compound & symmetry & case & method & remark & calculated band gap [eV] & expt. \\
\hline
hexagonal ordered Cd$_{0.5}$Zn$_{0.5}$S$_{0.5}$Se$_{0.5}$ & P6$_3$mc, hexagonal & biaxially strained by -2% in the (10$\bar{1}$0) plane & r²SCAN & - & 1.68 & Cd0.5Zn0.5S0.5Se0.5 (wurtzite, P63mc): band gap = 2.45 eV (film, 300 K, optical transmission) \\
GaVO4 & C2/m & - & HSE & - & 3.62 & - \\
N & R-3c & at 1 GPa & evGW0@r2SCAN & - & 13.78 & N2 (Pa-3): optical gap = 8.5 eV (film, 6 K, VUV absorption) \\
cubic CaSi$_2$ & P4$_3$32, cubic & - & GGA-PBEsol & - & 0.00 & CaSi2 (3-layer polytype, R-3m): band gap = 0 eV (metallic, no gap) \\
monoclinic C$_{14}$H$_{24}$Ge$_2$ & C2/m, monoclinic & at p = 4 GPa & sX-LDA & - & 4.79 & - \\
monoclinic Al$_8$C$_2$S$_7$O & Cm, monoclinic & biaxially strained by -0.75% in the (010) plane & AM05 & - & 2.09 & - \\
rhombohedral Ba$_2$SnAl & R3m, rhombohedral & - & TM & - & 0.00 & - \\
C2H8ZnN2O4Te2 & P21/c & at 8 GPa & LDA & - & 1.99 & - \\
HfAu4Ag & C2/m & - & HSE & - & 0.00 & - \\
tetragonal Ca$_2$Ir$_4$ZnPb$_3$ & P$\bar{4}$m2, tetragonal & - & HSE & - & 0.00 & - \\
triclinic ordered K$_{0.25}$Rb$_{0.75}$LiTe & P$\bar{1}$, triclinic & - & GGA-PBEsol & - & 2.33 & - \\
tetragonal Co$_2$B & I4/mcm, tetragonal & spin-unpolarized & N12 & - & 0.00 & Co2B (I4/mcm): band gap = 0 eV (a metal, no gap) \\
Hf4MnGa & P4/mcc & - & HISS+SOC & - & 0.00 & - \\
cubic NaCdPbSb & F$\bar{4}$3m, cubic & - & HISS+SOC & - & 0.00 & - \\
triclinic C$_{26}$H$_{12}$S$_8$ & P$\bar{1}$, triclinic & - & HSE06+D3(BJ) & - & 2.11 & - \\
tetragonal CHN & I4mm & at 2 GPa & rVV10 & - & 5.96 & - \\
cubic Pt$_7$Al & Fm$\bar{3}$m, cubic & at p = 6 GPa & LDA & - & 0.00 & - \\
tetragonal HgPbS$_2$ & P$\bar{4}$m2, tetragonal & - & vdW-DF-cx & - & 0.45 & - \\
tetragonal LiGa$_2$PSe$_2$ & I$\bar{4}$m2, tetragonal & - & LDA & - & 1.26 & - \\
tetragonal Ti$_6$IrCu & I4/mmm, tetragonal & - & LAK & - & 0.00 & - \\
tetragonal MnRu$_2$PdCo$_2$ & P4mm, tetragonal & - & HSEsol & not the ground state & 0.00 & - \\
2H-BaNiO₃ & - & -1% (0001) biaxial strain & M06-SX & - & 3.73 & - \\
ReSn₃S₆Se₂ & Pm & - & HSE & - & 0.00 & - \\
monoclinic Sc$_4$GaSeS$_2$ & P2/m, monoclinic & - & HSE & - & 0.00 & - \\
trigonal Rb$_3$ErV$_2$O$_8$ & P$\bar{3}$m1, trigonal & biaxially strained by +2.4% in the (11$\bar{2}$0) plane & HSE & not the ground state & 4.95 & - \\
tetragonal Zn$_4$MnSe$_4$Te & I$\bar{4}$, tetragonal & - & HSE & - & 2.11 & - \\
trigonal MoW$_2$S$_4$Se$_2$ & P$\bar{3}$m1, trigonal & - & PBEsol+DMFT & - & 0.00 & - \\
tetragonal PtS & - & biaxially strained by +1.5% in the (001) plane & HSE06@PBE & - & 1.60 & unstrained PtS (P42/mmc): band gap = 1.4 eV (powder, diffuse reflectance) \\
triclinic TiSeSN$_3$Cl$_2$ & P$\bar{1}$, triclinic & - & r2SCAN+rVV10 & - & 0.00 & - \\
trigonal ZrP$_2$O$_6$H$_2$ & P$\bar{3}$m1, trigonal & biaxially strained by +1.6% in the (0001) plane & r2SCANh & - & 5.65 & - \\
cubic LiNbRhAl & F$\bar{4}$3m, cubic & - & HSE & - & 0.61 & - \\
tetragonal HfZr$_4$Hg & P4/mmm, tetragonal & - & HSE & - & 0.00 & - \\